Calculated properties

DFT-HSE06 gives TiNbSi4 [C2/m] (remark: doubtful: it includes the strain energy of another functional's geometry) a formation energy of -0.52 eV per atom.
DFT (LDA) predicts that the (1 1 0) surface plane of B4CO4 [I-4] (4.0 Å thick layer) (remark: doubtful: it includes the strain energy of another functional's geometry) has a γ_surf of 0.98 J/m^2.
DFT-PBEsol predicts that the Mn_Ag defect (site 2 of 2) in Ag3PSe4 [Pmn2_1] (substituted fraction x = 1/12) has a net spin magnetization integrated over the cell of 4.072 Bohr magnetons and a largest local magnetic moment (spin contribution) of 3.782 Bohr magnetons.
DFT-r2SCAN gives Mg3Au2In [Pmc2_1] an atomic volume of 19.6 Å³ per atom.
DFT-HSE06 predicts that a (110)-oriented film of TiPt2Al (around 8 angstroms thick, outermost aluminum swapped out for indium) has a net magnetization of 0.19 μ_B/atom.
DFT (LDA) predicts that the (1 0 0) surface plane of AgInGeO4 [I-4] (10.8 Å thick layer) has an electron affinity of 6.38 eV.
CAM-B3LYP predicts that KTlCdSiS4 [I222] has a calculated energy band gap of 6.55 eV.
DFT-HSE06 gives the Si_As defect (site 1 of 3) in Pb2As3O6Br [P2_1/m] (substituted fraction x = 1/12) a calculated largest gap near EF of 1.701 eV, a calculated highest occupied to lowest unoccupied eigenvalue gap of 1.635 eV and a net spin magnetization integrated over the cell of 1 Bohr magnetons.
DFT-r2SCAN predicts that the (10-10) surface of NiCuSb2 [P-3m1] (3.5 Å film) has a γ_surf of 0.59 J/m^2.
SCAN+rVV10 predicts that the (0 0 1) surface plane of YIrGa [Pnma] (15.4 Å thick layer) has a mean density of states in a window of roughly ±0.2 eV centred on EF of 0.625 states/eV per atom.
DFT-r2SCAN gives Li2WO4-IV [C2/c] an atomic volume of 10.3 Å³ per atom. Experiment gives it a volume of 10.36 Å³/atom (diffraction).
DFT-r2SCAN gives the (1 1 0) surface plane of VNiGa [I4mm] (15.1 Å thick layer) a nearest-neighbor distance averaged over all atoms of 2.449 Å, a film thickness (nucleus to nucleus) of 13.71 Å and a minimum atomic pair distance r_min of 2.342 Å.
HSE12 predicts that F substituting for O (next to 1 Cr) in CrIn2SbO8 [Cmmm] (1 in 16) (remark: doubtful) has a calculated largest gap near EF of 1.992 eV.
DFT-PBEsol predicts that a (001) film of Fe3Pt2 (about 9 Å thick ({100} on the underlying cubic axes), with Co for the outermost Fe) has a net magnetization of 1.52 μ_B/atom.
PET-OMat-S (machine-learned potential) predicts that the neutral Pd_Mg defect in Mg2ScPd3 [P4/mmm] (supercell size: 24 atoms, reference: pure elements) has an energy of formation of 0.51 eV.
DFT-HSE06 gives Sc6PAs5 [C2/m] a calculated energy band gap of 0.00 eV.
r²SCAN+D3(BJ) gives the Sn_In defect (next to 2 P and 2 Sb) in ordered In0.4Ga0.6P0.4Sb0.6 [Cm] (substituted fraction x = 1/6) (remark: doubtful: it includes the strain energy of another functional's geometry) an energy of substitution of 0.97 eV.
DFT-r2SCAN predicts that the Ge_W defect in orthorhombic WP2 (substituted fraction x = 1/12) has a mean density of states in a window of roughly ±0.4 eV centred on EF of 0.237 states/eV per atom.
optB86b-vdW predicts that the (0001) surface plane of Ti4Co3 [P6_3/m] (10.5 Å thick layer) has a work function of 4.12 eV.
DFT-HSE06 predicts that the Ga_Cd defect in gamma-H2CdO2 (substituted fraction x = 1/6) has an energy of substitution of 0.01 eV.
DFT-PBEsol gives the Li_Ga defect (9-fold site) in CaCo2Ga3 [Cmcm] (substituted fraction x = 1/12) a mean density of states in a window of roughly ±0.4 eV centred on EF of 0.745 states/eV per atom.
DFT-r2SCAN predicts that the (0 1 0) surface plane of Pd2Au3Sn2 [C2/m] (5.2 Å thick layer) has a calculated energy band gap of 0.00 eV.
SevenNet-0 (machine-learned potential) gives Y2Sc4Al3InN10 [C2/m] an incompressibility of 196 GPa.
DFT-HSE06 predicts that CoPO4 [Pnma] (remark: not the ground state) has a calculated largest gap near EF of 2.781 eV, a calculated highest occupied to lowest unoccupied eigenvalue gap of 2.781 eV and a largest local magnetic moment (spin contribution) of 3.167 Bohr magnetons. Measurements on it find an ordered moment of 3.1 μB (for Co, neutron powder diffraction).
DFT-HSE06 gives the (1 0 1) surface plane of Ca2LaAu2 [P4/mbm] (7.6 Å thick layer) (remark: doubtful: it includes the strain energy of another functional's geometry) a γ_surf of 0.82 J/m^2.
rVV10 gives a 2D slab of HfVSe3Te [Cm] (2L) (remark: doubtful) a work function of 5.28 eV.
mTASK predicts that the (1 0 1) surface plane of Ru2CoAl3 [P4/mmm] (11.1 Å thick layer) (remark: doubtful: the cells may be in different spin or electronic states, so their differences needn't come from the stated change) has a work function of 3.54 eV.
DFT-r2SCAN gives the (010) surface of SrPt2In2 [C2/m] (8.8 Å film) a work function of 3.76 eV.
r²SCAN+SOC gives Hf substituting for Y in Y2AsSb [R-3m] (1 in 14) a mean density of states in a window of roughly ±0.4 eV centred on EF of 0.156 states/eV per atom.
r²SCAN+D3(BJ)-ATM gives Zr2PdGe2 [C2/m] a mean density of states in a window of roughly ±0.4 eV centred on EF of 0.449 states/eV per atom.
PET-MAD-S 1.6 (machine-learned potential) gives TiMoN [P4/nmm] a formation energy of -1.25 eV per atom.
DFT-PBEsol gives In substituting for Ge in IrCoGe2 [Fm-3m] (1 in 16) (remark: doubtful: the average over energy may be far from the value at the Fermi level itself, and can even change the other way) a mean density of states in a window of roughly ±0.4 eV centred on EF of 0.636 states/eV per atom and a spin polarisation in the vicinity of the Fermi level of -24.40 %.